Simulation summary

Calculations on Be4Si2O7(OH)2 [Cmc21, No. 36] with r²SCAN yield an average volume per atom of 8.9 Å^3/atom. Measurements on it find a volume of 8.94 Å³/atom (diffraction). Calculations on 3R-Nb2CS2 with r²SCAN+rVV10 yield an average volume per atom of 16.0 Å^3/atom. In the lab, Nb2CS2 (R-3m) shows a volume of 15.76 Å³/atom (diffraction). Calculations on KFe2S3 [Cmcm, No. 63] with r²SCAN yield an average volume per atom of 23.0 Å^3/atom. In the lab, it shows a volume of 22.56 Å³/atom (diffraction). With r²SCAN, we obtain for NaSr3BiO6 [R-3c] an average volume per atom of 15.3 Å^3/atom. With r²SCAN, we obtain for BaZnB2O5 [C2, No. 5] an average volume per atom of 13.2 Å^3/atom. With r²SCAN, we obtain for CuRhGeS4 [Imma, No. 74] an average volume per atom of 17.3 Å^3/atom. With r²SCAN, we obtain for K2MgMo2O8·2H2O [P-1, No. 2] an average volume per atom of 13.1 Å^3/atom. Calculations on NiHf2S4 [Cm, No. 8] with r²SCAN yield an average volume per atom of 19.0 Å^3/atom. With r²SCAN+rVV10, we obtain for BiSbTe2S [R3m, No. 160] an average volume per atom of 30.9 Å^3/atom. Calculations on SrHfGeO5 [C2/c, No. 15] with r²SCAN yield an average volume per atom of 14.0 Å^3/atom. Calculations on CaVOSe2 [C2/m, No. 12] with r²SCAN yield an average volume per atom of 18.2 Å^3/atom. Calculations on InSiS3 [P-31m, No. 162] with r²SCAN+rVV10 yield an average volume per atom of 21.9 Å^3/atom. With r²SCAN, we obtain for BaFe2OS2 [Pmmn] an average volume per atom of 20.3 Å^3/atom. Calculations on LiCaUF8 [I-4, No. 82] with r²SCAN+U yield an average volume per atom of 13.6 Å^3/atom. With r²SCAN, we obtain for 6H-zinc(II) selenide an average volume per atom of 22.7 Å^3/atom. When ZnSe (F-43m) is measured, the volume is 22.76 Å³/atom (diffraction). With r²SCAN, we obtain for Y2P4O13 [C2221, No. 20] an average volume per atom of 13.8 Å^3/atom. In the lab, it shows a volume of 13.56 Å³/atom (diffraction). Calculations on CuPt-ordered InGaAs2 with r²SCAN+rVV10 yield an average volume per atom of 25.3 Å^3/atom. With r²SCAN, we obtain for gamma-barium pentafluoroaluminate [P21, No. 4] an average volume per atom of 13.4 Å^3/atom. As measured, BaAlF5 (P21) has a volume of 13.47 Å³/atom (diffraction). With r²SCAN, we obtain for Ba2Y3Si2O8F5 [Pba2, No. 32] an average volume per atom of 14.3 Å^3/atom. As measured, Ba2Y3Si2O8F5 (Pba2) has a volume of 14.42 Å³/atom (293 K, diffraction). Calculations on Ca2V3O8 [P63] with r²SCAN+U yield an average volume per atom of 12.4 Å^3/atom. Calculations on Ca2LaSbO6 [P21/c, No. 14] with r²SCAN yield an average volume per atom of 14.0 Å^3/atom. With r²SCAN, we obtain for AgAuGa2O4 [P-6m2, No. 187] an average volume per atom of 12.0 Å^3/atom. Calculations on zirconium diselenide [R-3m, No. 166] with r²SCAN+rVV10 yield an average volume per atom of 26.4 Å^3/atom. With r²SCAN, we obtain for kesterite silver zinc tin sulfide an average volume per atom of 23.0 Å^3/atom.